Calculated properties

* BiSF (Pnma): rVV10 volume 19.5 Å³ per atom
* lithium oxide (LiO) (P4_2/mnm), -2% equibiaxial strain in (001): PET-MAD-S 1.6 (machine-learned potential) energy relative to the unstrained cell 1.433 meV/atom, mean in-plane stress, positive in tension -1.174 GPa
* intermetallic Mo6CoCu (Pm-3): DFT-PBEsol bulk modulus 258 GPa
* GaSbNP (P3m1): HISS volume 18.5 Å³ per atom
* intermetallic ZrPtSn (F-43m): DFT-r2SCAN volume 21.6 Å³ per atom
* Sn2GeSi5 (P-42m): SevenNet-0 (machine-learned potential) shear modulus (Hill average) 26.67 GPa, Young's modulus (Hill average) 70.42 GPa, elastic constant C11 96.37 GPa, elastic constant C12 48.39 GPa, elastic constant C13 51.71 GPa, elastic constant C33 90.96 GPa
* Pt (Fm-3m), ε = +3% along [111], all other strain components zero: DFT-HSE06 density of states within about 0.2 eV of the Fermi level 1.371 states/eV per atom, mean Fermi velocity 5.141 10⁵ m/s
* monoclinic ZrO2 (P21/c): DFT-r2SCAN (remark: doubtful: two programs disagree under PBEsol) volume 11.8 Å³ per atom; vs experiment: volume 11.73 Å³/atom (298 K, diffraction)
* hafnium niobium molybdenum nitride (HfNbMoN3) (P312): r2SCAN+rVV10 volume 10.8 Å³ per atom
* intermetallic HfNb5 (C2/m): DFT-r2SCAN density 9.549 g/cm³, mean distance to the nearest neighbour 2.830 Å, lattice constant a 10.06 Å, lattice constant b 4.651 Å, lattice constant c 5.902 Å, β of the conventional cell 125.9 °
* orthorhombic PtGe, +3% equibiaxial strain in (001): DFT-PBEsol (remark: without LO-TO splitting) highest zone-center phonon 240 cm⁻¹
* Be2Zn2TeSe3 (Pm): DFT-r2SCAN formation energy -0.74 eV per atom
* γ''-NbNi3 (I4/mmm), uniaxial strain ε = -0.5% along [110]: DFT-r2SCAN volume 12.0 Å³ per atom; vs experiment: unstrained NbNi3 (I4/mmm): volume 12.14 Å³/atom (diffraction)
* HfSn2S5Se (P3m1): r2SCAN+D3(BJ)+SOC formation energy -0.99 eV per atom
* ThTeF2 (Pmmn), uniaxial strain ε = -0.8% along [001]: DFT-HSE06 lattice constant a 4.199 Å, lattice constant b 5.808 Å, lattice constant c 6.331 Å, density 8.553 g/cm³, mean distance to the nearest neighbour 2.649 Å, shortest distance from Te to its first shell of neighbours 3.219 Å
* lithium sodium bismuth bromide (LiNa2BiBr6) (R3): DFT-r2SCAN lowest optical phonon at the zone centre (negative if imaginary) 43.85 cm⁻¹, mean electronic relative permittivity 3.296, long-wavelength refractive index (mean over directions) 1.815, birefringence (extraordinary less ordinary index) -0.131